Calculated properties

Crystal & Space group & System & Method & Remark & Result & expt. \\
\hline
CoFe & P-3m1 & - & PET-OMat-S (machine-learned potential) & - & bulk modulus K 177 GPa & CoFe (Pm-3m): bulk modulus 188 GPa (300 K) \\
MgLa$_{3}$Ru & Pm-3m & cell parameters taken from MgLa$_{3}$Fe & r2SCAN-L & - & density of states N(E) averaged over approximately E$_{F}$ ± 0.2 eV 0.989 states/eV per atom & - \\
Au$_{3}$Bi & Pmmn & - & GGA-PBEsol & - & atomic volume 20.3 Å^3/atom & - \\
MnFe$_{3}$Ga$_{4}$ & P4/mmm & cell parameters taken from MnFe$_{3}$Al$_{4}$ & LDA & - & density of states N(E) averaged over approximately E$_{F}$ ± 0.2 eV 0.973 states/eV per atom; near-E$_{F}$ spin polarization -58.52 %; largest local magnetic moment (spin contribution) 1.998 μB; magnetocrystalline anisotropy per atom (positive favours an easy axis over an easy plane) 0.039 meV atom⁻¹; magnetocrystalline anisotropy constant K (K > 0 for an easy axis) 0.546 MJ/m³; μ$_{orb}$ of the most magnetic element 0.044 μB & - \\
Li$_{2}$BaCrO$_{4}$ & I-42m & - & SevenNet-l3i5 (machine-learned potential) & without LO-TO splitting & highest-frequency Γ mode without LO–TO splitting 623 cm⁻¹ & - \\
C$_{2}$H$_{6}$N$_{10}$O$_{2}$ & P-1 & - & r2SCAN+D4 & doubtful & m$_{e}$* 4.90 mₑ & - \\
Cs$_{2}$SrCdSb$_{2}$ & P-4m2 & - & HSE & - & m$_{e}$* 0.15 mₑ & - \\
Fr$_{3}$RbAu$_{4}$ & Pmmm & - & r2SCAN+SOC & - & calculated lowest direct band-gap energy E$_{dir}$ 1.051 eV & - \\
LiYbSe2 & R-3m & - & GGA-PBEsol & - & wavenumber of the lowest-lying optical phonon at the Brillouin zone centre (negative if imaginary) 119.8 cm⁻¹; ε$_{∞}$ (isotropic average) 7.103; long-wavelength index of refraction (isotropic average) 2.665; birefringence (n$_{e}$ − n$_{o}$) -0.264 & - \\
Mg2AgGaTe3Se & Cm & Cm order with 67% unlike pairs & GGA-PBEsol & - & atomic volume 29.9 Å^3/atom & - \\
Sc$_{3}$GeN$_{2}$ & P6$_{3}$/mmc & under 1.5 GPa & r²SCAN & - & density of states N(E) averaged over approximately E$_{F}$ ± 0.4 eV 0.195 states/eV per atom & - \\
Ta2Co3NiSi4 & P-4m2 & - & GGA-PBEsol & - & Hill Young's modulus E$_{H}$ 272.5 GPa; elastic stiffness c11 332.7 GPa; elastic stiffness c12 167.9 GPa; elastic stiffness c13 167.8 GPa; elastic stiffness c33 373.3 GPa; elastic stiffness c44 100.2 GPa & - \\
Li$_{3}$MgIn$_{4}$ & P-4m2 & - & r²SCAN & - & E$_{f}$ -0.25 eV atom⁻¹ & - \\
AlBNAs & P3m1 & - & HSE & doubtful: it includes the strain energy of another functional's geometry & E$_{f}$ -0.15 eV atom⁻¹ & - \\
KP$_{6}$ & Pm-3m & - & HSE & - & atomic volume 33.3 Å^3/atom & - \\
Cs$_{4}$Na$_{4}$Tl$_{4}$BiSb$_{3}$ & R3m & - & GGA-PBEsol & - & atomic volume 38.2 Å^3/atom & - \\
NbRe$_{2}$S$_{3}$Se$_{3}$ & P3m1 & - & PBEsol+DMFT & - & maximum PM-phase persistent d-shell moment 0.226 μB; maximum equal-time d-shell moment 1.704 μB; quasiparticle mass enhancement 1.049 & - \\
Mg4CdHgCu2Se8 & Pm & - & PET-MAD-S 1.6 (machine-learned potential) & without LO-TO splitting & highest-frequency Γ mode without LO–TO splitting 323 cm⁻¹ & - \\
Ge$_{5}$Si$_{2}$ & R3m & under 1.5 GPa & GGA-PBEsol & - & m$_{e}$* 0.24 mₑ & - \\
Pu$_{4}$BiPb$_{3}$ & Pm-3m & - & PET-OMat-S (machine-learned potential) & not the ground state & E$_{f}$ 0.00 eV atom⁻¹ & - \\
ordered Mg$_{0.5}$Cd$_{0.5}$TlF$_{3}$ & P4/mmm & under 12 GPa & LDA & - & orientationally averaged effective hole mass (harmonic average) 0.816 mₑ & - \\
Ag2HgPbS2Te2 & C2 & -2% uniaxial strain along [010] & HSE & doubtful & calculated VBM–CBM gap 0.25 eV & - \\
C$_{7}$H$_{11}$NO$_{5}$ & P-1 & ε_[010] = -2%, uniaxial & HSE06+D3(BJ) & - & atomic volume 8.8 Å^3/atom & unstrained C7H11NO5 (P-1): volume 9.05 Å³/atom (295 K, diffraction) \\
La$_{2}$MnCo$_{3}$P$_{4}$ & P-4m2 & - & GGA-PBEsol & - & atomic volume 14.6 Å^3/atom & - \\
TaCd & Cmme & - & RPA@r2SCAN & - & E$_{f}$ 0.09 eV atom⁻¹ & - \\
Pb$_{3}$Zn$_{2}$S$_{2}$Te$_{3}$ & Cm & - & TM & - & calculated VBM–CBM gap 0.65 eV & - \\
Ca4Ni4AlCd & Pmmm & - & GGA-PBEsol & doubtful & density of states N(E) averaged over approximately E$_{F}$ ± 0.2 eV 0.496 states/eV per atom & - \\
TaSeS & Pm & - & LAK & - & density of states N(E) averaged over approximately E$_{F}$ ± 0.4 eV 0.480 states/eV per atom & - \\
Na$_{2}$BePbP$_{2}$ & P3m1 & - & r²SCAN & - & atomic volume 21.9 Å^3/atom & - \\
Ba2Mg4CoPt & Amm2 & Amm2 order with 67% unlike pairs & GGA-PBEsol & - & magnetization M 0.03 μB/atom & - \\
CaYB$_{2}$O$_{6}$ & R-3 & - & BLYP & doubtful: the average over energy may be far from the value at the Fermi level itself, and can even change the other way & density of states N(E) averaged over approximately E$_{F}$ ± 0.2 eV 0.746 states/eV per atom & - \\
paramontroseite VO$_{2}$ & - & (010) biaxial strain, ε = -0.8% & r²SCAN & - & maximum distance from O to its first-shell neighbors 2.080 Å; ε$_{⊥}$ (normal to the (010) plane) 0.126 % & - \\